* Ge<sub>3</sub>Mn<sub>2</sub>PdSc<sub>3</sub> (010) surface (Amm2, #38), 22.5 Å slab: vdW-DF2 (remark: not the ground state) work function φ 3.86 eV
* ordered Hf<sub>0.5</sub>Zr<sub>0.5</sub>Se<sub>0.5</sub>Te<sub>1.5</sub> (Cm, #8): HSE06+D3(BJ) DOS within ~0.4 eV of E<sub>F</sub> 0.117 states/eV per atom
* Al<sub>4</sub>GaN<sub>6</sub>Sc (P3m1, #156), substitutional oxygen on the nitrogen site (ON) (site 2 of 6), sublattice concentration 1/24: DFT-r2SCAN lattice parameter along the a axis 3.170 angstrom, cell length c 15.50 angstrom, mean distance between the dopant and its 4 nearest neighbours 1.969 angstrom, relative change in volume per atom 0.251 %
* Ru<sub>2</sub>Ti<sub>3</sub> (P4/mmm, #123), neutral titanium-on-ruthenium antisite (TiRu) (site 2 of 2), 40-site supercell, μ_Ru at the Ru-rich limit: DFT-PBEsol formation enthalpy 2.95 eV
* Co<sub>2</sub>Ga<sub>3</sub>Ni (110) surface (P4/mmm, #123), 7.9 Å slab: HISS theoretical energy gap 0.00 eV
* Ti3AgS6 (P-31c), Br substituting for S, 1 in 24: DFT-PBEsol ΔE<sub>sub</sub> 0.01 eV
* Hf<sub>3</sub>O<sub>8</sub>Sn (P2, #3): OFR2 (remark: doubtful) harmonic mean of the directional hole effective masses 2.273 mₑ
* CrRu2 (P63/mmc), (10-10) surface, 7.1 Å film: DFT-PBEsol theoretical energy gap 0.00 eV
* CaPdY<sub>2</sub> (110) surface (P4/mmm, #123), 7.5 Å slab: DFT-r2SCAN surface energy 0.80 J m-2
* PS<sub>2</sub>Ti<sub>2</sub> (R-3m, #166), isolated sheet, 2-layer: r²SCAN+D3(BJ) DOS within ~0.2 eV of E<sub>F</sub> 0.465 states/eV per atom
* ordered HfS<sub>0.5</sub>Se<sub>1.5</sub> (Pmn2<sub>1</sub>, #31): optB88-vdW theoretical energy gap 0.67 eV; vs observed: HfS0.5Se1.5 (alloy, P-3m1): band gap 1.35 eV (300 K, optical absorption edge)
* VPd12Ag3 (P4/mmm): DFT-r2SCAN DOS within ~0.4 eV of E<sub>F</sub> 0.924 states/eV per atom